DFT results

When Cd₅ZnS₂Te₄ in Pm, monoclinic is calculated with r2SCAN meta-GGA, the lattice constant a is 6.242 Å, the lattice constant b is 4.417 Å and the lattice constant c is 13.29 Å.

We ran MGGAC on a (110)-oriented surface of Hf₅CN₄ in C2/m, monoclinic (12.1 Å film) and found that its density of states within about 0.2 eV of the Fermi level is 0.274 states/eV per atom.

We ran DFT (PBEsol) on a (010)-oriented surface of SrCa₂In₂Ge in Cmcm, orthorhombic (17.5 Å film) and found that its surface energy is 0.45 J/m².

When the point defect In_Re in a sheet of ZrReSe₄ (1 in 6) is calculated with PET-OMat-S (machine-learned potential), the substitution energy is 0.13 eV.

We ran r2SCAN meta-GGA on MgCd₄BeS₃Te₃ in Cm, monoclinic and found that its mean distance from Cd to its 4 nearest neighbours is 2.692 Å and its mean distance from Mg to its 4 nearest neighbours is 2.629 Å.

We ran TM on the point defect Ca_Sr in SrP₄ in P-1, triclinic (1 in 6) (remark: doubtful: it includes the strain energy of another functional's geometry) and found that its substitution energy is -0.05 eV.

We ran DFT (PBEsol) on a (110)-oriented surface of Zr₂FePd in P4/mmm, tetragonal (4.5 Å film) and found that its density of states within about 0.2 eV of the Fermi level is 0.689 states/eV per atom and its largest spin moment on one atom is 0.000 μB.

When the neutral point defect Vac_Se (site 2 of 3) in Sn₂Pt₂S₅Se₃ in Pm, monoclinic (24-atom cell, from the pure elements) is calculated with vdW-DF (remark: doubtful: it includes the strain energy of another functional's geometry), the defect formation energy is 1.50 eV.

We ran HSEsol on orthorhombic LuAlO₃ and found that its theoretical band gap is 7.61 eV.

When the (100) surface of Zr2PdZn2 in P4/mbm (10.0 Å film) is calculated with HSE06 hybrid DFT, the density of states within about 0.2 eV of the Fermi level is 0.588 states/eV per atom.

When a slab model of the (0001) surface of Ba₂NiF₆ (about 9 Å thick (on the ordered crystal's own axes), with Sr for the outermost Ba) is calculated with rVV10, the ionization potential is 4.93 eV.

When the point defect Sb_Sn in Cs₂SnHgBr₆ in Fm-3m, cubic (1 in 4) is calculated with r2SCAN meta-GGA (remark: doubtful: the k-mesh, or the interpolation on it, may be too coarse), the substitution energy is 0.46 eV.

When a (110)-oriented surface of VHfTaC₃ in I4mm, tetragonal (8.8 Å film) is calculated with r2SCAN meta-GGA, the density of states within about 0.2 eV of the Fermi level is 0.394 states/eV per atom.

We ran SevenNet-0 (machine-learned potential) on a neutral C vacancy (site 3 of 7) in Ti2Nb3Ta2C7 in Cm (42-atom cell, from the pure elements) and found that its defect formation energy is 0.54 eV.

When MgZnGa4Se6Te2 in C2 is calculated with DFT-LDA, the theoretical band gap is 0.88 eV.

We ran DFT (PBEsol) on Ga₂AlAsS₃ in Cm, monoclinic and found that its bulk modulus is 41 GPa.

When In substituting for Mg in MgAl2GeO6 in C2/c (1 in 4) is calculated with HSE06 hybrid DFT, the theoretical widest gap near the Fermi level is 2.453 eV, the theoretical gap between filled and empty levels is 0.968 eV, the net spin moment of the cell is 1 μB and the largest spin moment on one atom is 0.333 μB.

We ran DFT (PBEsol) on a (100)-oriented surface of BaPt₂As₂ in I4/mmm, tetragonal (4.5 Å film) and found that its surface energy is 0.92 J/m².

When Li2CoSnS4 in Pc is calculated with DFT-LDA, the largest spin moment on one atom is 2.306 μB.

We ran r2SCAN meta-GGA on TaMoN₂ in P2, monoclinic and found that its lattice constant a is 2.862 Å, its lattice constant b is 5.024 Å, its lattice constant c is 2.903 Å, its density is 12.13 g/cm³, its mean distance to the nearest neighbour is 2.193 Å and its mean distance from N to its 6 nearest neighbours is 2.203 Å.

We ran v2-sregTM on the point defect Pd_Pt in A15 Ta₃Pt (1 in 8) and found that its density of states within about 0.4 eV of the Fermi level is 0.998 states/eV per atom.

We ran r2SCAN+rVV10 on the neutral point defect Ni_Mo in Mo₂RhNi in Pmmm, orthorhombic (32-atom cell) and found that its density of states within about 0.4 eV of the Fermi level is 0.830 states/eV per atom.

We ran rev-vdW-DF2 on the point defect Cl_Se in SnSSe in P6₃mc, hexagonal (12.5% Cl) and found that its theoretical widest gap near the Fermi level is 0.371 eV and its theoretical gap between filled and empty levels is 0.000 eV. Experimentally, SnSSe (alloy, P-3m1) has a band gap of 1.59 eV (nanostructure, diffuse reflectance).

We ran HISS on the (101) surface of Sr2Sb2Te in I4/mmm (16.6 Å film) and found that its electron affinity is 2.42 eV.

When Ta₂MoPt₅ in Cmmm, orthorhombic is calculated with rev-vdW-DF2, the density of states within about 0.4 eV of the Fermi level is 0.586 states/eV per atom.

When Ti₂IrGe₂ in P4/mnc, tetragonal is calculated with r2SCAN meta-GGA, the lattice constant a is 6.414 Å, the lattice constant c is 7.421 Å, the density is 9.424 g/cm³, the mean distance to the nearest neighbour is 2.514 Å and the shortest distance between two atoms is 2.455 Å.

When Ni5Zn2As in I4/mmm is calculated with r2SCAN+rVV10, the volume is 11.3 Å³ per atom.

We ran AM05 on a (010)-oriented surface of MgRh₂Zn₃ in P2₁/m, monoclinic (4.0 Å film) and found that its work function is 2.94 eV.

When a (100)-oriented surface of Ba₂CuGe₂O₇ in P-42₁m, tetragonal (4.2 Å film) is calculated with SOGGA, the electron affinity is 3.71 eV.

When the neutral point defect Vac_Br in Tl₆SBr₄ in P4/mnc, tetragonal (44-atom cell, from the pure elements) is calculated with HSE06 hybrid DFT (remark: doubtful: it includes the strain energy of another functional's geometry), the defect formation energy is 3.07 eV.

We ran r2SCAN+D3(BJ)-ATM on Ti₄RuAg in P4/mmm, tetragonal and found that its density of states within about 0.2 eV of the Fermi level is 0.516 states/eV per atom.

When a (100)-oriented surface of Sr₂NbO₄ in I4/mmm, tetragonal (4.0 Å film) is calculated with TASK (remark: doubtful), the work function is 2.25 eV.